Calculated properties

Q: What does DFT-r2SCAN give for L12 YAl3 (space group Pm-3m) (elements: metals)?
A: The energy cost of the most favourable interchange of two atoms of different species is 3.49 eV.

Task: estimate the r2SCAN+rVV10 result for CoNiZnGa5 (space group Pmn21).
Answer: magnetization M 0.00 μ_B/atom

Task: estimate the DFT-r2SCAN result for a (10-10)-oriented surface of hexagonal CoNiP (space group P-62m) (spin-restricted).
Answer: γ_surf 2.10 J m⁻²

Task: estimate the DFT-r2SCAN result for a (111)-oriented surface of Ca2NiSi3 (space group Fmmm) (spin-restricted).
Answer: E_vac − EF 3.77 eV

Task: estimate the DFT-r2SCAN result for K2Ba3O4 (space group R-3m).
Answer: E_f -2.20 eV per atom

Q: What does DFT-HSE06 give for chalcopyrite copper gallium sulfide?
A: The calculated minimum direct energy gap is 2.14 eV.
Measurements on it find a band gap of 2.43 eV (chalcopyrite, 300 K).

Task: estimate the DFT-r2SCAN result for MnFeCo6 (space group Amm2).
Answer: volume 11.4 Å³/atom

Q: What does DFT-r2SCAN give for TaNbS3 (space group Cmc21)?
A: The maximum on-site magnetic moment is 0.86 μ_B, the magnetic polarization J is 0.00 T, the absolute spin polarisation at the Fermi level is 0.00 % and the energy gain of the FM state over the most stable alternative spin configuration is -116 meV per magnetic atom.

Task: estimate the rev-vdW-DF2 result for TiTa3S6 (space group P63/mcm).
Answer: volume 17.7 Å³/atom

Q: What does r2SCAN+U give for K2LiMgMnO4 (space group Fddd)?
A: The E_f is -1.97 eV per atom.

Q: What does DFT-r2SCAN give for CaMgInSiAs (space group P3m1)?
A: The magnetization M is 0.00 μ_B/atom.

Q: What does r2SCAN+rVV10 give for indium oxide (In2O3) (space group R-3m)?
A: The G-modulus is 19 GPa and the Young's modulus is 54 GPa.
Experimentally, In2O3 (phase not stated) has a Young's modulus of 160.03 GPa (film, 298 K, crystallised by plasma bombardment at -800 V bias, on glass, 30 nm indentation depth, nanoindentation).

Task: estimate the DFT-PBEsol result for Ta5Tl2Te2 (space group I4/mmm).
Answer: bulk elastic modulus 58 GPa

Q: What does DFT-PBEsol give for La2Th2TiN5 (space group Immm)?
A: The bulk elastic modulus is 157 GPa.

Q: What does DFT-r2SCAN give for brownmillerite Sr2Fe2O5 (space group Ima2)?
A: The volume is 13.5 Å³/atom.
In experiments on it, the volume is 13.57 Å³/atom (diffraction).

Task: estimate the DFT-r2SCAN result for RbMgBi (space group P4/nmm).
Answer: volume 36.0 Å³/atom

Task: estimate the DFT-r2SCAN result for W4AlC3 (space group P63/mmc).
Answer: bulk elastic modulus 306 GPa

Q: What does r2SCAN+rVV10 give for La2InGe2 (space group P4/mbm)?
A: The magnetization M is 0.00 μ_B/atom.

Q: What does DFT-r2SCAN give for tantalum phosphide (TaP) (space group P63/mmc)?
A: The magnetization M is 0.00 μ_B/atom.

Q: What does r2SCAN+rVV10 give for HfPd2Hg (space group P4/nmm)?
A: The ρ_calc is 13.88 g cm⁻³, the energy above the convex hull of competing phases is 34 meV atom⁻¹, the E_coh per atom is 4.70 eV per atom and the DOS(EF) is 0.41 per eV per atom.

Q: What does DFT-HSE06 give for Ra2PO2N2H (space group P212121)?
A: The calculated minimum direct energy gap is 4.51 eV.

Task: estimate the DFT-r2SCAN result for Zr3O2 (space group P-3m1).
Answer: volume 14.5 Å³/atom

Q: What does DFT-r2SCAN give for SmIrIn (space group P63mc)?
A: The E_f is -0.63 eV per atom.

Task: estimate the DFT-r2SCAN result for Nd5GaGe2O13 (space group P21/m).
Answer: volume 14.2 Å³/atom

Q: What does derived from HSE06, and from the study of doping limits (r2SCAN, against HSE06's band edges) give for Li6Mg6In6Te17Se (space group P1)?
A: The doping-limit window width is 0.75 eV.

Task: estimate the DFT-r2SCAN result for a (102)-oriented surface of Ta2Co2GeSi (space group I-42d) (spin-restricted).
Answer: γ_surf 2.93 J m⁻²

Task: estimate the DFT-r2SCAN result for the (112) surface of BaLa2In2O7 (space group P42/mnm).
Answer: γ_surf 1.20 J m⁻²

Q: What does DFT-r2SCAN give for a (001)-oriented surface of Cu7Pd24InS14 (space group Cm) (remark: on the Pd2InS side of (001), next to Pd)?
A: The Ea(H2* dissociation, r2SCAN) is 0.28 eV, the ETS(H2 dissociation, r²SCAN) is -0.15 eV and the r2SCAN energy of H2 fragments coadsorbed on neighboring sites is -0.44 eV.

Q: What does derived from HSE06, and from the study of doping limits (r2SCAN, against HSE06's band edges) give for Tl2HfO3 (space group Pnma)?
A: The doping-limit window width is 1.74 eV.

Task: estimate the HSE06 with spin-orbit coupling result for RbTlSn2O3 (space group P213).
Answer: minimum direct gap minus fundamental gap from HSE06 with spin-orbit coupling 0.04 eV and Eg(HSE06) − Eg(HSE06+SOC) 0.08 eV

Task: estimate the DFT-r2SCAN result for Pb15Zr16PoO48 (space group P1).
Answer: magnetization M 0.00 μ_B/atom

Task: estimate the DFT-r2SCAN result for the (10-11) surface of Na3SrNb4O12 (space group R-3c).
Answer: γ_surf 1.07 J m⁻²